Simulation summary

PBEsol run on ordered In1.5Ga0.5ScP3 (space group C222, orthorhombic) finished: onset of strong absorption (10 per μm) = 2.106 eV, reflectance at 589 nm = 41.52 %, refractive index at 589 nm = 4.574, extinction coefficient at 589 nm = 0.463, refractive index at 193 nm = 1.560, extinction coefficient at 193 nm = 2.066
PBEsol run on RuW2HfO8 (space group Cmm2, orthorhombic) finished: theoretical band gap = 0.00 eV
HSE06 run on Ag2BaGeS4 (space group I222, orthorhombic), (010) surface plane, 10.3-Å-thick slab finished: theoretical band gap = 2.25 eV [measured: bulk Ag2BaGeS4 (tetragonal, I-42m): band gap = 2.02 eV]
PBEsol run on ordered Cd0.25Hg0.25Zn0.5S (space group I-4, tetragonal) finished: longitudinal speed of sound in a polycrystal = 4.343 km/s, transverse speed of sound in a polycrystal = 2.124 km/s, elastic Debye temperature = 253.7 K
GW (G₀W₀@r²SCAN) run on tetragonal calcium titanium oxide (space group I4/mcm, tetragonal) finished: theoretical band gap = 3.95 eV [measured: CaTiO3 (Pnma): band gap = 3.51 eV (powder, 295 K, UV-vis)]
PBEsol run on InAl3As4 (space group P-4m2), neutral As vacancy (site 5 of 5), 32-atom cell finished: theoretical widest gap near the Fermi level = 0.316 eV, theoretical gap between filled and empty levels = 0.000 eV
TPSS run on PdPtS4 (space group C2/m, monoclinic) (remark: doubtful) finished: mean electron mass = 0.54 electron masses
MACE-MPA-0 (machine-learned potential) run on InFeZr2 (space group P4/mmm, tetragonal), (110) surface plane, 4.4-Å-thick slab finished: surface energy = 1.34 J/m²
r2SCAN run on AgYSe2 (space group P2/m, monoclinic) finished: energy of formation = -1.43 eV per atom
PBEsol run on Ni4Sc3P4 (space group C2/m, monoclinic), neutral P vacancy (9-fold site), vs. pure elements, 33 atoms/cell finished: defect formation energy = 3.25 eV
rVV10 run on Bi2AuF12 (space group P-1, triclinic), free-standing 2D crystal, number of layers: 1 finished: mean distance to the nearest neighbour = 2.065 Å, height between the outermost atoms = 5.278 Å, lattice constant a = 5.424 Å, lattice constant b = 8.953 Å
HSE12s run on FeF3 (space group I41/amd), Pb substituting for Fe, 1 in 8 finished: theoretical widest gap near the Fermi level = 2.634 eV, theoretical gap between filled and empty levels = 1.476 eV, net spin moment of the cell = 4 μB, largest spin moment on one atom = 4.379 μB
PET-OMAD-S (machine-learned potential) run on Ni5Ta (space group Cmmm, orthorhombic), Ti incorporated on the Ta sublattice, 1-in-6 replacement finished: substitution energy = -0.38 eV
PBEsol run on GdMg3 (space group Fm-3m, cubic), (110) surface plane, 7.7-Å-thick slab (remark: not the ground state) finished: mean distance to the nearest neighbour = 3.093 Å, distance between the film's outermost nuclei = 5.321 Å, shortest distance between two atoms = 3.030 Å
HSE06 run on Nb3Ru4Al (space group P4/mmm), (110) surface, 4.3 Å film finished: theoretical band gap = 0.00 eV
HSE12 run on ordered PbS0.8Se0.2 (space group I4/m, tetragonal) finished: theoretical smallest direct gap = 1.020 eV